Computed values

tetragonal AlAg4Sc5 (P4/mmm, #123), -0.75% biaxial strain in the (100) plane by PET-OMat-S (machine-learned potential) -> volume per atom 20.1 A^3/atom
tetragonal PbGe4SiN8 (I-4, #82) by SCAN -> volume per atom 12.0 A^3/atom
Sr3ZrTiRuO9 (Amm2) by MACE-MPA-0 (machine-learned potential) -> volume per atom 13.2 A^3/atom
cubic Pb3Ca (Pm-3m, #221) by r²SCAN -> volume per atom 29.8 A^3/atom [measured: volume = 29.25 Å³/atom (diffraction)]
Rb2Li2SeTe (P4mm) by HSE -> volume per atom 29.5 A^3/atom
Lu3PdNi2 (P4/mmm) by GGA-PBEsol -> volume per atom 17.9 A^3/atom
NaGaTe2 (P-4m2), +0.5% biaxial strain in the (001) plane by HSE -> volume per atom 34.5 A^3/atom
monoclinic BiAs7Se12 (Pm, #6) by r2SCAN+D3(BJ) -> volume per atom 25.4 A^3/atom
monoclinic Ag3PdZn (Cm, #8) by PET-MAD-S 1.6 (machine-learned potential) -> volume per atom 16.2 A^3/atom
monoclinic InAlZnS2Te2 (C2, #5) by PBEsol+D3(BJ) -> volume per atom 25.9 A^3/atom
tetragonal ordered Ba0.5Sr0.5HfO3 (I-42m, #121) by r²SCAN -> volume per atom 14.0 A^3/atom
Ag2SnSbTe4 (P2/m) by GGA-PBEsol -> volume per atom 26.6 A^3/atom
monoclinic ordered Sn0.25Si0.75Te2 (C2, #5) by GGA-PBEsol -> volume per atom 33.6 A^3/atom
trigonal NiCo2Mo3Si3 (P3m1, #156), +1% uniaxial strain along [1-100] by PET-OMat-S (machine-learned potential) -> volume per atom 14.4 A^3/atom
MoReS2Te2 (P-6m2) by rev-vdW-DF2 -> volume per atom 21.6 A^3/atom
Ti4GaC2O (P-6m2) by HSE -> volume per atom 11.6 A^3/atom
monoclinic ordered Hf0.5Ti0.5Si2C3 (Cm, #8) by MACE-MPA-0 (machine-learned potential) -> volume per atom 11.8 A^3/atom
cubic AuRuSc2 (Fm-3m, #225) by optB86b-vdW -> volume per atom 17.6 A^3/atom
Ba2SrTi3O9 (Amm2), -3% biaxial strain in the (010) plane by rigid-ion Morse (force field) (remark: doubtful) -> volume per atom 12.1 A^3/atom
monoclinic Ga4Ba3Ge2 (C2/m, #12), +1.5% biaxial strain in the (001) plane by MACE-MPA-0 (machine-learned potential) -> volume per atom 28.9 A^3/atom
chalcopyrite magnesium silicon arsenide, -4.5% biaxial strain in the (100) plane by r²SCAN -> volume per atom 22.2 A^3/atom
orthorhombic TaCa2O3 (Immm, #71), at 12 GPa by r²SCAN -> volume per atom 11.5 A^3/atom
WCo3Si5 (I-4m2) by DFT-LDA -> volume per atom 12.9 A^3/atom
tetragonal SnAu4 (I4/m, #87) by r²SCAN -> volume per atom 18.6 A^3/atom
rhombohedral ordered Mg0.8Zn0.2S (R-3m, #166) by PET-MAD-S 1.6 (machine-learned potential) -> volume per atom 17.4 A^3/atom
trigonal CoPt5Mn2 (P3m1, #156), +3% biaxial strain in the (0001) plane by GGA-PBEsol -> volume per atom 14.5 A^3/atom
SrRuO3 (I4/mcm) by PET-OMat-S (machine-learned potential) -> volume per atom 12.4 A^3/atom [measured: SrRuO3 (Pnma): volume = 12.08 Å³/atom (diffraction)]
monoclinic Ag3NiPt2 (C2/m, #12) by HSE -> volume per atom 15.4 A^3/atom
monoclinic Ga2Ag3 (C2/m, #12) by MACE-MPA-0 (machine-learned potential) -> volume per atom 18.7 A^3/atom
chalcopyrite silver indium telluride, -0.5% biaxial strain in the (100) plane by GGA-PBEsol -> volume per atom 32.9 A^3/atom [measured: unstrained AgInTe2 (I-42d): volume = 33.02 Å³/atom (diffraction)]
tetragonal Al3Ag4 (I4mm, #107), +2.4% biaxial strain in the (001) plane by PET-OMAD-S (machine-learned potential) -> volume per atom 16.5 A^3/atom
trigonal ordered ZrS1.25Se0.5Te0.25 (P3m1, #156), at 4 GPa by r2SCAN+D3(BJ) -> volume per atom 22.2 A^3/atom